First-principles data

## MgZnSn2O6 [R3]
PW91 results
calculated smallest direct gap: 2.286 eV

## Li3Ti2Zn3 [P4mm]
LDA results
density of states within about 0.2 eV of the Fermi level: 0.844 states/eV per atom

## Sr₂TiRuO₆ [No. 87], cell parameters taken from Sr₂HfRuO₆
PBEsol results
net moment: 0.19 μB per atom

## Mn3Pd [Pmm2]
r²SCAN results
density of states within about 0.2 eV of the Fermi level: 1.169 states/eV per atom
mean Fermi velocity: 2.385 10⁵ m/s

## ordered W₀.₅Mo₀.₅Se₂, 2D form, uniaxial strain of +0.8% parallel to the shortest primitive vector
Stillinger-Weber (force field) results
remark: without LO-TO splitting
top optical phonon: 392 cm⁻¹

## L12 Fe₃Ge
RPBE results
density of states within about 0.2 eV of the Fermi level: 0.802 states/eV per atom
spin polarisation near the Fermi level: -22.39 %
largest spin moment on one atom: 2.295 μB
observed: ordered moment 2.2 μB (for Fe, magnetization and Mossbauer spectroscopy)

## TiWRu₂ [No. 123]
MACE-MPA-0 (machine-learned potential) results
bulk modulus: 279 GPa

## CsFeMo₂O₈ [No. 164]
r²SCAN results
net moment: 0.42 μB per atom

## FeSeS [No. 31], -2.4% equibiaxial strain in (100)
PET-OMAD-S (machine-learned potential) results
remark: without LO-TO splitting
top optical phonon: 438 cm⁻¹

## rhombohedral Sb [R-3m], -0.5% biaxial strain in the (0001) plane
SCAN results
calculated band gap: 0.00 eV
observed: unstrained Sb (amorphous): band gap 0.1 eV

## anatase-type zirconium(IV) oxide
r²SCAN results
density: 4.741 g/cm³
mean distance to the nearest neighbour: 2.074 Å
lattice constant a: 4.015 Å
lattice constant c: 10.71 Å
mean distance from the Zr site to its 6 nearest neighbours: 2.101 Å
observed: ZrO2 (phase not stated): density 5.68 g/cm³ (powder, 298 K)

## Nb₅MoN₆ [No. 187]
SCAN results
calculated band gap: 0.00 eV

## cadmium dichloride (CdCl₂) [No. 166]
r2SCAN+D3(BJ) results
remark: without LO-TO splitting
top optical phonon: 232 cm⁻¹

## GeSi4C5 [R3m], +1.5% biaxial strain in the (0001) plane
PBE results
volume: 11.1 Å³ per atom

## L12 Au₃Cu, uniaxially strained by +2% along [001]
WC results
density of states within about 0.2 eV of the Fermi level: 0.324 states/eV per atom
mean Fermi velocity: 8.311 10⁵ m/s

## ordered Ga₀.₅Al₀.₅P [No. 160], (0001) plane strained biaxially by -4.5%, remaining dimensions unchanged
GFN1-xTB (tight binding) results
energy relative to the unstrained cell: 42.04 meV/atom
mean in-plane stress, positive in tension: -7.317 GPa